Calculated properties

1. Ba2BiInSe5 in Cmc21, No. 36, cell and ions relaxed in r2SCAN+rVV10: mTASK theoretical least direct gap 2.56 eV
2. β-selenium tetrachloride: PBE0 (remark: it relaxed far from the starting structure) theoretical least direct gap 4.87 eV
3. CsInTe2 in C2/c, No. 15: vdW-DF-cx theoretical least direct gap 1.43 eV
4. PbVO2(SeO3)F in Pbca, No. 61: B3LYP theoretical least direct gap 4.61 eV
5. orpiment (As2S3) in P21/c, on the r2SCAN+rVV10 structure: HISS theoretical least direct gap 3.31 eV; vs measured: As2S3 (phase not stated): smallest direct gap = 2.9 eV (single crystal, 10 K, strong direct-transition edge, optical absorption)
6. vacancy-ordered double perovskite Rb2SnBr6 in Fm-3m, on the r2SCAN+rVV10 structure: G₀W₀@r2SCAN theoretical least direct gap 3.56 eV
7. Tl3VS4 in I-43m: r2SCANh theoretical least direct gap 2.81 eV; vs measured: band gap = 1.76 eV (cubic, photoconductivity)
8. K3Cu3Th2S7 in Cmcm, No. 63: PBE0 theoretical least direct gap 3.14 eV; vs measured: optical gap = 2.49 eV (at an unstated temperature, by optical spectroscopy)
9. alamosite (lead metasilicate): B3LYP theoretical least direct gap 4.75 eV
10. thallium tetrathiophosphate in Pnma, No. 62: DFT-HSE06 theoretical least direct gap 3.12 eV; vs measured: band gap = 2.0 eV (from S K emission and absorption edges, error 0.2 eV, X-ray emission and absorption)
11. Zn2MoO4(TeO3) in P21, on the r2SCAN structure: LAK theoretical least direct gap 3.88 eV
12. Sr2Bi2O5 in Pnma, No. 62, r2SCAN-optimized structure: LC-ωPBE theoretical least direct gap 7.98 eV
13. wurtzite ZnS in P63mc: BLYP theoretical least direct gap 1.80 eV; vs measured: band gap = 3.91 eV (2H, 2 K, gap at Gamma)
14. alpha-quartz-type gallium arsenate: PBE0 theoretical least direct gap 6.30 eV
15. indium(III) telluride in Imm2, No. 44, cell and ions relaxed in r2SCAN+rVV10: r2SCAN0 theoretical least direct gap 1.82 eV; vs measured: In2Te3 (F-43m): smallest direct gap = 1.14 eV (298 K)
16. RbSc(SeO3)2 in P63mc, No. 186: PBE0 theoretical least direct gap 6.80 eV; vs measured: optical gap = 4.9 eV (298 K, UV-vis diffuse reflectance)
17. rhombohedral bismuth telluride: RPBE (remark: it relaxed far from the starting structure) theoretical least direct gap 1.20 eV; vs measured: smallest direct gap = 0.18 eV
18. CoTiO3 in R-3: PBE+U theoretical least direct gap 2.67 eV
19. tetragonal CsAuI3 perovskite in I4/mmm, on the r2SCAN+rVV10 structure: G₀W₀@r2SCAN, plus r2SCAN's shift by spin-orbit coupling theoretical least direct gap 0.87 eV; vs measured: band gap = 1.31 eV
20. calciotantite (CaTa4O11), r2SCAN-optimized structure: DD-r2SCANH with spin-orbit coupling theoretical least direct gap 5.82 eV; vs measured: band gap = 4.4 eV (powder)
21. ceria (CeO2) in Fm-3m, on the r2SCAN structure: B3LYP theoretical least direct gap 3.91 eV; vs measured: smallest direct gap = 3.27 eV (cubic fluorite, powder, UV-vis absorption)
22. Zn3P2S8 in P-4n2, No. 118: MS2 theoretical least direct gap 2.93 eV; vs measured: band gap = 3.12 eV (optical)
23. BaLa2In2Se7 in Pbam, No. 55, cell and ions relaxed in r2SCAN+rVV10: G₀W₀@r2SCAN theoretical least direct gap 1.88 eV
24. sillenite-type Bi12TiO20, r2SCAN-optimized structure: G₀W₀@r2SCAN theoretical least direct gap 4.13 eV